Computed values

orthorhombic BST50 (BaSrTi2O6) [Imm2, orthorhombic] by B3LYP -> calculated electronic band gap 3.94 eV [experimental value: BaSrTi2O6 (alloy, Pm-3m): band gap 3.46 eV (film, optical absorption edge)]
trigonal Ge1 Si5 [P3m1, trigonal], (11-20)-oriented surface, 5.8 Å slab, dangling bonds saturated with H by GGA-PBEsol -> calculated electronic band gap 1.39 eV
corundum-type gallium oxide, (0001)-oriented surface, 6.7 Å thick by LDA -> calculated electronic band gap 3.10 eV [experimental value: bulk Ga2O3 (α, corundum, R-3c): band gap 5.1 eV]
tetragonal C2 Ge1 Si2 Sn1 [I-4m2, tetragonal], (1 0 0)-oriented surface, 3.5 Å thick by GGA-PBEsol -> calculated electronic band gap 0.21 eV
triclinic Mg1 N8 Si4 Zn3 [P1, triclinic] by GGA-PBE -> calculated electronic band gap 3.52 eV
FeSi-type cobalt monosilicide, (0 0 1)-oriented surface, 17.7 Å thick by LDA -> calculated electronic band gap 0.00 eV
K2NiF4-type barium orthoplumbate, (0 0 1)-oriented surface, 6.6 Å thick by HSE06@PBE (remark: doubtful: the step to a band edge, which was taken from another method's bands, may not hold here) -> calculated electronic band gap 2.64 eV [experimental value: bulk Ba2PbO4 (I4/mmm): band gap 1.45 eV (powder, diffuse reflectance)]
monoclinic Cd2 S2 Se1 Zn1 [Cm, monoclinic], (0 1 0)-oriented surface, 4.0 Å thick by LDA -> calculated electronic band gap 2.08 eV
trigonal ordered ZnSe0.5Te0.5 [P3m1, trigonal] by HSE06@PBE -> calculated electronic band gap 1.36 eV [experimental value: ZnSe0.5Te0.5 (alloy, F-43m): band gap 2.3 eV]
monoclinic I1 In1 Te1 [P21/c, monoclinic], ultrathin sheet, 1-layer slab by HSE06@PBE -> calculated electronic band gap 2.01 eV
trigonal Al1 N2 W1 [P3m1, trigonal] by GGA-PBEsol -> calculated electronic band gap 0.00 eV
monoclinic Ge1 Se6 Sn2 [C2/m, monoclinic], ultrathin sheet, 1-layer slab by HSE06@PBE -> calculated electronic band gap 1.00 eV
trigonal lithium aluminum disulfide (LiAlS2) [P3m1, trigonal], (11-20)-oriented surface, 7.5 Å thick by HSE06@PBE -> calculated electronic band gap 3.82 eV
rhombohedral C1 Ge1 Si2 [R3m, rhombohedral], (11-20)-oriented surface, 8.5 Å thick by PBE+D3(BJ) -> calculated electronic band gap 0.00 eV
orthorhombic lithium thiogallate, (1 0 0)-oriented surface, 13.1 Å thick by PBE+D3(BJ) -> calculated electronic band gap 2.43 eV [experimental value: bulk LiGaS2 (Pna21): band gap 4.15 eV]
Pb2SSe [R-3m] by LAK -> calculated electronic band gap 0.92 eV [experimental value: PbS0.5Se0.5 (alloy, Fm-3m): band gap 0.33 eV (300 K)]
rhombohedral Na2 Nb1 S6 Ta1 [R3, rhombohedral] by PBE0@PBE -> calculated electronic band gap 2.51 eV
Tl, (0001) film, about 14 Å thick, with Cd for the outermost Tl by GGA-PBE -> calculated electronic band gap 0.00 eV
triclinic Ge1 Si10 Sn1 [P1, triclinic] by HSE -> calculated electronic band gap 0.88 eV
rhombohedral As1 Cd1 Cs4 P1 [R3m, rhombohedral] by HSE06@PBE -> calculated electronic band gap 1.22 eV
monoclinic C3 Ge2 Si5 [C2, monoclinic], (1 0 0)-oriented surface, 7.6 Å thick by r²SCAN (remark: doubtful: the cells may differ in a second way, such as a distortion that only some of them made, so their differences needn't come from the stated change) -> calculated electronic band gap 0.15 eV
β-Si3N4 [P63/m], (0001) surface, 7.3 Å film by HSE -> calculated electronic band gap 3.13 eV [experimental value: bulk Si3N4 (amorphous): band gap 5.0 eV (approximate value)]
2H-MoTe2 [P63/mmc], sheet, 3 layers by r²SCAN -> calculated electronic band gap 1.02 eV [experimental value: MoTe2 (P63/mmc): optical gap 1.1 eV (nanostructure, 1 layer, absorption spectrum)]
rock-salt AgBr [Fm-3m] by B3LYP -> calculated electronic band gap 2.39 eV [experimental value: band gap 2.7 eV (indirect)]